r2SCAN gives Mg2Ga in P-62m a density of 3.317 g/cm³, a mean distance to the nearest neighbour of 2.830 Å, a lattice constant a of 7.693 Å, a lattice constant c of 3.467 Å and a mean distance from the Ga site to its 9 nearest neighbours of 2.876 Å. Experiment gives Mg2Ga (P-62c) a density of 3.25 g/cm³ (single crystal, X-ray density).
r2SCAN gives Sc6Pd3Li2Ag in Immm a volume of 18.6 Å³ per atom.
HSE06 gives CdZn2STe2 in Imm2 a calculated band gap of 1.61 eV.
MS1 predicts that ZnZr3 in Pmm2 has a formation energy of -0.03 eV per atom.
HSE06 predicts that indium niobate (InNbO4) in Pnc2 ((001) in-plane biaxial strain of +1.2%) has a calculated band gap of 4.75 eV.
PBEsol predicts that Ti2TaSn in P4/mmm has a lowest optical phonon at the zone centre (negative if imaginary) of 128.6 cm⁻¹, a resistivity from phonons at 300 K (in the basal plane) of 28.14 μΩ cm, a resistivity from phonons at 300 K (along c) of 32.57 μΩ cm, an electron-phonon coupling constant λ of 0.372 and an electrons' mean free path at 300 K of 4.707 nm.
rigid-ion Morse (force field) predicts that antifluorite lithium oxide has a volume of 8.2 Å³ per atom. In experiments on it, the volume is 8.18 Å³/atom (diffraction).
r2SCAN predicts that Ag2In in R3m has a lattice constant a of 3.107 Å, a lattice constant c of 20.87 Å, a density of 9.441 g/cm³ and a mean distance to the nearest neighbour of 2.898 Å.
vdW-DF3-opt2 predicts that CsAg2F3 in Immm has a formation energy of -1.60 eV per atom.
MACE-MPA-0 (machine-learned potential) predicts that TaPd2Pt in P4/mmm has a shear modulus (Hill average) of 76.20 GPa, a Young's modulus (Hill average) of 203.6 GPa, an elastic constant C11 of 325.4 GPa, an elastic constant C12 of 181.7 GPa, an elastic constant C13 of 154.2 GPa and an elastic constant C33 of 254.0 GPa.
PBEsol gives MnPt4 in I4/m (remark: not the ground state) a lowest optical phonon at the zone centre (negative if imaginary) of 99.88 cm⁻¹.
r2SCAN gives Ag3SeF in R3 a lowest optical phonon at the zone centre (negative if imaginary) of 45.50 cm⁻¹.
HSE06 gives Heusler FeCo2Ga (ε_[111] = -0.75%, uniaxial) a lowest optical phonon at the zone centre (negative if imaginary) of 197.6 cm⁻¹.
AM05 predicts that WNbCN in Pmma (remark: doubtful: it includes the strain energy of another functional's geometry) has a formation energy of -0.49 eV per atom.
PET-OMat-S (machine-learned potential) gives ordered TiPTe0.5Se0.5 in Imm2 a bulk modulus of 93 GPa.
LDA predicts that rock-salt strontium oxide has a volume of 16.4 Å³ per atom. In the lab, SrO (Fm-3m) shows a volume of 17.18 Å³/atom (diffraction).
AM05 predicts that AuSeO3 in P2_1/m has a density of states within about 0.4 eV of the Fermi level of 0.365 states/eV per atom.
HISS+SOC predicts that ScAgCuIn in F-43m has a density of states within about 0.2 eV of the Fermi level of 0.265 states/eV per atom and a mean Fermi velocity of 8.015 10⁵ m/s.
r2SCAN+SOC predicts that Mg2ZrIn in P4/mmm has a calculated band gap of 0.00 eV.
PET-MAD-S 1.6 (machine-learned potential) predicts that ordered Y2As0.5Sb0.5Bi in P2/m has a volume of 29.3 Å³ per atom.
AM05 gives VPd2 in Immm (-2.4% uniaxial strain along [001], other dimensions held) a density of states within about 0.2 eV of the Fermi level of 0.812 states/eV per atom, a mean Fermi velocity of 4.072 10⁵ m/s, an energy relative to the unstrained cell of 9.811 meV/atom and a uniaxial stress, positive in tension of -9.665 GPa.
r2SCAN predicts that In2PBi in I-42d has a lattice constant a of 6.341 Å, a lattice constant c of 12.50 Å, a density of 6.207 g/cm³ and a mean distance to the nearest neighbour of 2.663 Å.
MGGAC gives lithium thioindate (LiInS2) in P3m1 a calculated band gap of 3.30 eV. When LiInS2 (Pna21) is measured, the band gap is 3.56 eV (295 K, optical transmittance).
r2SCAN gives NaLuTe2 in R-3m a static dielectric constant of 13.7.